Compound	Space group	System	observed	Functional	Remark	Result
Al	Fm-3m	-	band gap 0 eV (a metal, no gap)	revPBE+D3(BJ)	-	calculated bandgap energy 0.00 eV
ordered Si0.75Ge0.25O2	Immm	-	-	SevenNet-l3i5 (machine-learned potential)	-	enthalpy of formation -2.35 eV/atom
In2Ga3AlSb6	Pmm2	+1.2% biaxial strain in the (100) plane	-	PET-MAD-S 1.6 (machine-learned potential)	-	strain energy 2.597 meV/atom; average in-plane stress (σxx + σyy)/2 (tensile > 0) 1.104 GPa
rock-salt CsCl	Fm-3m	-	CsCl (Pm-3m): band gap 8.3 eV	PBE0@PBE	-	calculated bandgap energy 7.04 eV
FeAuNi2	Pmma	-	-	revPBE	-	net magnetization 1.12 μ_B/atom
ZrSi2N4	Pm	-2% uniaxial strain along [100]	-	PET-OMAD-S (machine-learned potential)	-	strain energy 1.814 meV/atom; stress along the uniaxial loading direction (positive for tension) -2.308 GPa
Ga5Al3As4Sb4	Cm	-	-	PBE	doubtful: it includes the strain energy of another functional's geometry	enthalpy of formation -0.22 eV/atom
ZnHgSTe	Pmm2	+4.5% shear strain between [100] and [001]	-	Stillinger-Weber (force field)	-	lowest ω_opt(Γ) (< 0 if imaginary) 83.33 cm-1